Ba3O(CO4) in I4/mcm by r2SCAN meta-GGA => enthalpy of formation -2.53 eV atom⁻¹
CeThO4 in I41/amd by r2SCAN meta-GGA => enthalpy of formation -3.95 eV atom⁻¹
Ta3Se in P42/nbc by r2SCAN+rVV10 => enthalpy of formation -0.19 eV atom⁻¹
Nb2Ta3S2 in I4/mmm by r2SCAN meta-GGA => enthalpy of formation -0.67 eV atom⁻¹
TaAgCs2Te4 in Fddd by r2SCAN+rVV10 => enthalpy of formation -0.80 eV atom⁻¹
SnCaCs2I6 in P21/c by r2SCAN+rVV10 => enthalpy of formation -1.45 eV atom⁻¹
WTiC2 in R3m by r2SCAN meta-GGA => enthalpy of formation -0.61 eV atom⁻¹
AlAgSiO4 in R3c by HSE06 hybrid DFT => enthalpy of formation -2.40 eV atom⁻¹
Bi4Rh in Ia-3d by r2SCAN+rVV10 => enthalpy of formation -0.14 eV atom⁻¹
GaZn5Ir9Si3 in P4mm by r2SCAN meta-GGA => enthalpy of formation -0.44 eV atom⁻¹
Li2(NH3)2AsH in P1 by vdW-DF3-opt2 => enthalpy of formation -0.37 eV atom⁻¹
WNb2Ti3O14 in C2/m by r2SCAN+rVV10 => enthalpy of formation -2.98 eV atom⁻¹
Ta5O8 in P4/m by r2SCAN+rVV10 => enthalpy of formation -2.66 eV atom⁻¹
Ir2Mo3O12 in Pbcn by r2SCAN+U => enthalpy of formation -1.57 eV atom⁻¹
CuNiGe2 in Pmma by r2SCAN meta-GGA => enthalpy of formation -0.06 eV atom⁻¹
V3NiCsO9 in P-6c2 by r2SCAN meta-GGA => enthalpy of formation -2.37 eV atom⁻¹
AlLiO2 in Pna21 by r2SCAN meta-GGA => enthalpy of formation -2.96 eV atom⁻¹ [observed: AlLiO2 (P41212): formation enthalpy -1190 kJ/mol (298 K, Kubaschewski's thermochemical tables)]
IrMg2 in I4/mmm by r2SCAN meta-GGA => enthalpy of formation -0.35 eV atom⁻¹
ZrYN2 in R-3m by r2SCAN meta-GGA => enthalpy of formation -1.95 eV atom⁻¹
Ir3NiSi2 in P-4m2 by r2SCAN meta-GGA => enthalpy of formation -0.54 eV atom⁻¹
Heusler ScCu2Ga in Fm-3m by r2SCAN meta-GGA => enthalpy of formation -0.40 eV atom⁻¹
ZnBi2O4 in P21/c by r2SCAN+rVV10 => enthalpy of formation -1.40 eV atom⁻¹
SrInGe4N7 in P63mc by r2SCAN meta-GGA => enthalpy of formation -0.35 eV atom⁻¹
Al2Ga2Pr in I4/mmm by r2SCAN meta-GGA => enthalpy of formation -0.51 eV atom⁻¹
Re2Bi2O9 in Pbcn by r2SCAN meta-GGA => enthalpy of formation -1.62 eV atom⁻¹
GaRh3Sb in P4/nmm by r2SCAN meta-GGA => enthalpy of formation -0.51 eV atom⁻¹
Nb4Ti4Sc2NaN11 in P-3m1 by r2SCAN meta-GGA => enthalpy of formation -1.65 eV atom⁻¹
Nb4Ta14NaS4 in P4/mmm by r2SCAN meta-GGA => enthalpy of formation -0.43 eV atom⁻¹
V2W2O11 in P-1, no spin by r2SCAN+U+rVV10 => enthalpy of formation -2.21 eV atom⁻¹
HfMgO3 in P63/mmc by r2SCAN meta-GGA => enthalpy of formation -3.30 eV atom⁻¹
Al18Mg5Na2O32F2 in C2/m by r2SCAN meta-GGA => enthalpy of formation -3.22 eV atom⁻¹
ZnPd2Hf in I4/mmm by r2SCAN meta-GGA => enthalpy of formation -0.70 eV atom⁻¹